Computed values

We ran DFT-PBEsol on a two-dimensional crystal of VSnSe$_3$S (under an in-plane biaxial strain of +1.6%) and found that its maximum local spin moment is 0.730 Bohr magnetons, its strain-induced change in total energy is 3.597 meV atom⁻¹ and its average in-plane stress σ$_{2D}$ (+ tensile, − compressive) is 0.934 N/m.

When Lu6V6Cu16Al (I4/mmm) is calculated with DFT-PBE, the maximum local spin moment is 1.750 Bohr magnetons.

We ran DFT-PBE on EuNi$_2$Ge$_2$ (I4/mmm) (-0.5% strain applied along the [110] axis) and found that its maximum local spin moment is 6.451 Bohr magnetons, its strain-induced change in total energy is 0.131 meV atom⁻¹ and its stress along the uniaxial loading direction (positive for tension) is -0.453 GPa.

When Ba3VIr2O9 (P63/mmc) is calculated with DFT (r2SCAN), the maximum local spin moment is 0.390 Bohr magnetons.

We ran mBJ on SrFe$_2$HfO$_6$ (R3) and found that its maximum local spin moment is 4.029 Bohr magnetons.

We ran PBE+U on Pb$_4$MnAs$_3$O$_{13}$ (R3m) and found that its maximum local spin moment is 4.070 Bohr magnetons.

We ran DFT (r2SCAN) on Cs$_3$CuF$_5$ (P4/mbm) (+1.5% strain applied along the [110] axis) and found that its maximum local spin moment is 0.707 Bohr magnetons, its strain-induced change in total energy is 0.273 meV atom⁻¹ and its stress along the uniaxial loading direction (positive for tension) is 0.461 GPa.

We ran DFT-PBEsol on FeNiHf$_2$O$_6$ (R3) (+3% biaxial strain parallel to (0001)) and found that its maximum local spin moment is 3.662 Bohr magnetons and its average in-plane stress (tensile positive) is 10.19 GPa.

We ran DFT (r2SCAN) on lithium vanadium pyrophosphate (P2$_1$) and found that its maximum local spin moment is 1.870 Bohr magnetons.

When cesium manganese fluoride (Pm-3m) (same cell size and shape as RbMnF$_3$) is calculated with PBE+U, the maximum local spin moment is 4.542 Bohr magnetons. Measurements on unstrained CsMnF3 (Pm-3m) find an ordered moment of 4.77 μB (for Mn, 10 K, neutron powder diffraction).

When CuZn5O6 (Cm) is calculated with PBEsol+U, the maximum local spin moment is 0.553 Bohr magnetons.

When Li$_2$Fe$_3$TaO$_8$ (C2/m) is calculated with DFT (r2SCAN), the maximum local spin moment is 4.110 Bohr magnetons.